Calculated properties

According to DFT-r2SCAN, PtF₄ (platinum tetrafluoride) (I4₁md) (remark: doubtful: two programs disagree under PBEsol) has a calculated band-gap energy of 1.70 eV.
At the DFT-PBEsol level, a (100)-oriented surface of CsCuCoS₂ (I4̄m2) (5.7 Å film) shows a calculated band-gap energy of 0.00 eV.
According to HSE06+D3(BJ), TaSn₂Se₆ (C2/m) has a calculated band-gap energy of 0.00 eV.
According to DFT-HSE06, a (001) film of PtCu2 (about 11 Å thick, with Ag for the outermost Cu) has a calculated band-gap energy of 0.00 eV.
At the OFR2 level, TaNbFe6 (P4/mmm) shows a calculated band-gap energy of 0.00 eV.
At the DFT-HSE06 level, orthorhombic perovskite barium hafnium sulfide shows a calculated band-gap energy of 2.00 eV.
At the DFT-HSE06 level, a (001)-oriented surface of TiNiCu₂ (P4/nmm) (10.4 Å film) shows a calculated band-gap energy of 0.00 eV.
According to DFT-HSE06, a (101)-oriented surface of La₂SbO₂ (I4/mmm) (11.5 Å film) has a calculated band-gap energy of 0.00 eV. When La2SbO2 (anti-ThCr2Si2 type tetragonal, I4/mmm) is measured, the band gap is 0.17 eV (film, optical absorption).